Calculated properties

Ge3SiO8 (C2), +1.6% biaxial strain in the (010) plane / PET-MAD-S 1.6+D3(BJ) (machine-learned potential) / average volume per atom 14.4 Å³/atom
GaInO$_{6}$Sc$_{2}$ (R3, No. 146) / DFT-HSE06 / theoretical E$_{g}$ 4.63 eV
O$_{8}$PbRu$_{3}$ (Cmmm, No. 65), (001) biaxial strain, ε = -1.5% / DFT-r2SCAN / density of states within about 0.4 eV of the Fermi energy 0.560 states/eV per atom
GeN$_{2}$Si (P3m1, No. 156) / GW (G₀W₀@PBE) / theoretical E$_{g}$ 2.38 eV
SSe$_{5}$Sn$_{2}$Ti (P3m1, No. 156), uniaxially strained by -1.5% along [11$\bar{2}$0] / PET-OMat-S+D3(BJ) (machine-learned potential) / strain-induced change in total energy 1.534 meV/atom / uniaxial stress (tension positive) -1.421 GPa
body-centered tetragonal OZn, (001) biaxial strain, ε = +1% / DFT-r2SCAN / electron effective mass 0.20 m₀; vs measured: unstrained OZn (P63mc): electron mass = 0.24 m_e (298 K)
β-RuTa / DFT-PBEsol (remark: doubtful: the cell is unstable against strain in DFT) / elastic stiffness constant C$_{11}$ 142.3 GPa / elastic stiffness constant C$_{12}$ 339.9 GPa / elastic stiffness constant C$_{44}$ 93.70 GPa
HfO$_{8}$Ti$_{3}$ (C222, No. 21), uniaxially strained by +1.5% along [100] / SCAN (remark: doubtful) / harmonic average of the effective mass of holes over crystal directions 2.307 m₀
LaO$_{6}$ScY$_{2}$ (P3m1, No. 156) / SevenNet-l3i5 (machine-learned potential) (remark: without LO-TO splitting) / highest Γ-point phonon frequency 573 1/cm
CuO$_{2}$Sn (P4mm, No. 99) / PBE+D3(BJ) (remark: doubtful: it relaxed to a cell whose proportions differ from the given one's by over 8%) / formation energy -0.82 eV per atom
CdI2-type Se$_{2}$Sn, (0001) biaxial strain, ε = -3% / rev-vdW-DF2 (remark: without LO-TO splitting) / highest Γ-point phonon frequency 244 1/cm
Al$_{2}$As$_{4}$GaSc (I4/mmm, No. 139) / GFN1-xTB (tight binding) / average volume per atom 15.2 Å³/atom
CoPd$_{3}$ (P4/mmm, No. 123), at the lattice parameters of CoNi$_{3}$ / WC / density of states within about 0.2 eV of the Fermi energy 1.262 states/eV per atom / average Fermi velocity 2.941 10⁵ m/s / spin polarization around the Fermi energy -13.76 % / highest spin magnetic moment among all atomic sites 1.039 μB; vs measured: unstrained CoPd3 (phase not stated): ordered moment = 2 μB (for Co, neutron diffraction)
Ge$_{2}$SeSn$_{2}$Te$_{3}$ (Pm, No. 6), -2.25% [100] uniaxial strain, lateral dimensions fixed / HSE06@PBE (remark: doubtful: the step to a band edge, which was taken from another method's bands, may not hold here) / theoretical direct gap E$_{g}$,dir 0.656 eV
t-Te / DFT (LDA) / average volume per atom 31.4 Å³/atom; vs measured: volume = 34.00 Å³/atom (diffraction)
Ba$_{2}$MnMoO$_{6}$ (Fm$\bar{3}$m, No. 225), (001) biaxial strain, ε = +1.5% / DFT-PBEsol / average volume per atom 13.0 Å³/atom; vs measured: unstrained Ba2MnMoO6 (Fm-3m): volume = 13.69 Å³/atom (diffraction)